* BiCuSeO (P4/nmm), at 8 GPa: PBE average volume per atom 16.3 Å³ per atom
* alpha-AlF3, (0001) in-plane biaxial strain of +3%: PBEsol average volume per atom 11.8 Å³ per atom [measured: unstrained AlF3 (R-3c): volume = 10.92 Å³/atom (diffraction)]
* In2AlN2As (P3m1, no. 156): PBEsol+D3(BJ) average volume per atom 16.4 Å³ per atom
* AlIn3Sb2P2 (Cmm2, no. 35), 3 GPa: PBEsol average volume per atom 27.0 Å³ per atom
* HfSSe (P3m1): LDA average volume per atom 21.8 Å³ per atom
* siderite (FeCO3): PBEsol average volume per atom 9.4 Å³ per atom [measured: volume = 9.77 Å³/atom (diffraction)]
* LuYIr6B4 (P6/mmm, no. 191): PBE average volume per atom 13.5 Å³ per atom
* W2Si3Ge (Amm2, no. 38): PET-OMAD-S (machine-learned potential) average volume per atom 13.8 Å³ per atom
* Ru3Al (Fm-3m, no. 225): LDA average volume per atom 13.3 Å³ per atom
* SnGeSi2O8 (C2, no. 5), +1.6% strain applied along the [100] axis: r2SCAN average volume per atom 15.3 Å³ per atom
* TaNb3C4 (P-6m2, no. 187): LDA average volume per atom 12.8 Å³ per atom
* Sc2In2AlGaN6 (Pm, no. 6), (010) in-plane biaxial strain of +0.5%: PET-MAD-S 1.6 (machine-learned potential) average volume per atom 11.0 Å³ per atom